{"compound": "FeIr₈(110) surface", "space_group": "I4/mmm, tetragonal", "system": "11.4 Å film", "method": "PBEsol", "net magnetic moment μ [μB per atom]": 0.19}
{"compound": "La₃LuO₆", "space_group": "Pm, monoclinic", "system": "N incorporated on the O sublattice (N_O) (site 1 of 6), 1 in 18", "method": "SevenNet-l3i5 (machine-learned potential)", "substitution energy E_sub [eV]": 5.33}
{"compound": "CoPt₈", "space_group": "I4/mmm, tetragonal", "method": "PBEsol", "net magnetic moment μ [μB per atom]": 0.43}
{"compound": "rocksaline MgMoN₂", "system": "Au incorporated on the Mo sublattice (Au_Mo), 1 in 8", "method": "r2SCAN+D3(BJ)", "remark": "doubtful", "net μ_spin per cell [μ_B]": 0.250, "largest atomic spin magnetic moment [μ_B]": 0.055}
{"compound": "Si₇C₅", "space_group": "Pm, monoclinic", "system": "neutral Li interstitial (Liᵢ), 24-atom cell", "method": "r²SCAN", "largest displacement of a host atom [Å]": 0.244}
{"compound": "SrGeOSe₂(100) surface", "space_group": "P2₁2₁2₁, orthorhombic", "system": "7.0 Å film", "method": "HISS", "theoretical minimum vertical band gap [eV]": 3.764, "experiment": "bulk SrGeOSe2 (P212121): band gap = 3.16 eV (UV-vis diffuse reflectance)"}
{"compound": "In₆GaN₂As₅", "space_group": "R3m, rhombohedral", "system": "neutral Ga interstitial (Gaᵢ), 42-atom cell, from the pure elements", "method": "r²SCAN", "formation energy E_f [eV]": -0.12}
{"compound": "ZrGaSe", "space_group": "P4/nmm", "method": "HISS", "theoretical band gap Eg [eV]": 0.00}
{"compound": "TiNb₂Ru₃(11-20) surface", "space_group": "P-3m1, trigonal", "system": "8.8 Å film", "method": "HSE12", "workfunction [eV]": 4.65}
{"compound": "Sr₉Al₈SnSi₁₈", "space_group": "C2/m, monoclinic", "system": "close pair", "method": "MACE-MPA-0 (machine-learned potential)", "defect–defect interaction energy (negative if attractive) [eV]": 0.034}
{"compound": "Ir(0001) surface", "space_group": "P6₃/mmc, hexagonal", "system": "15.5 Å film", "method": "WC", "remark": "doubtful: it includes the strain energy of another functional's geometry", "E_surf [J/m^2]": 2.69}
{"compound": "RuIr", "space_group": "Pmma, orthorhombic", "method": "HISS", "near-Fermi-level density of states (DOS, window half-width ≈ 0.2 eV) [states/eV per atom]": 0.686, "mean Fermi velocity ⟨vF⟩ [10⁵ m/s]": 6.382}
{"compound": "Mg₄SnGe₃N₈", "space_group": "P1, triclinic", "method": "PET-OMAD-S (machine-learned potential)", "volume per atom [Å^3/atom]": 12.3}
{"compound": "BaCo₂F₆(11-20) surface", "space_group": "P-31m, trigonal", "system": "10.6 Å film", "method": "PBEsol", "net magnetic moment μ [μB per atom]": 0.67}
{"compound": "InSbSeTe₂", "system": "neutral Te-site vacancy (V_Te) (next to 3 In) in a sheet, 35-atom cell", "method": "PBEsol", "remark": "doubtful", "ionisation energy [eV]": 4.62}
{"compound": "Fe₄Pt", "space_group": "I4/m, tetragonal", "system": "Ga incorporated on the Pt sublattice (Ga_Pt), 1 in 5", "method": "r²SCAN", "near-Fermi-level density of states (DOS, window half-width ≈ 0.4 eV) [states/eV per atom]": 0.522, "spin polarisation near the Fermi level [%]": -44.32, "net μ_spin per cell [μ_B]": 58.1, "largest atomic spin magnetic moment [μ_B]": 2.976}
{"compound": "YNbN₂(010) surface", "space_group": "Pnma, orthorhombic", "system": "8.1 Å film", "method": "HSE06", "remark": "doubtful: it includes the strain energy of another functional's geometry", "E_surf [J/m^2]": 2.07}
{"compound": "LiNbO3-type ZnTiO₃", "space_group": "R3c, rhombohedral", "method": "HSE06", "theoretical largest eigenvalue gap in the neighborhood of the Fermi level [eV]": 4.485, "theoretical HOMO-LUMO gap [eV]": 4.485, "experiment": "ZnTiO3 (R-3): band gap = 3.1 eV"}
{"compound": "Ba₅Sb₄", "space_group": "P2₁/c, monoclinic", "system": "Pb incorporated on the Sb sublattice (Pb_Sb) (7-fold site), 1 in 16", "method": "PBEsol+D3(BJ)", "remark": "doubtful: it includes the strain energy of another functional's geometry", "substitution energy E_sub [eV]": 1.86}
{"compound": "BaZn2Al4Ga", "space_group": "Immm", "method": "r²SCAN", "ΔHf [eV/atom]": -0.18}
{"compound": "SiBiTe3", "system": "neutral Si vacancy in a sheet, 30-atom cell, from the pure elements", "method": "r²SCAN", "formation energy E_f [eV]": 2.43}
{"compound": "Ni₂GaGe₂(100) surface", "space_group": "Pmmn, orthorhombic", "system": "6.0 Å film", "method": "r2SCAN+rVV10", "workfunction [eV]": 4.86}
{"compound": "C16 Al₂Cu", "system": "Ni incorporated on the Al sublattice (Ni_Al), 6.25% Ni", "method": "PBEsol", "near-Fermi-level density of states (DOS, window half-width ≈ 0.4 eV) [states/eV per atom]": 0.357}
{"compound": "HgIn2PbCl4", "space_group": "C2/m", "method": "PBEsol", "remark": "doubtful: it relaxed to a cell whose proportions differ from the given one's by over 8%", "lowest optical-branch frequency at the BZ center (negative for an imaginary mode) [cm⁻¹]": 18.70}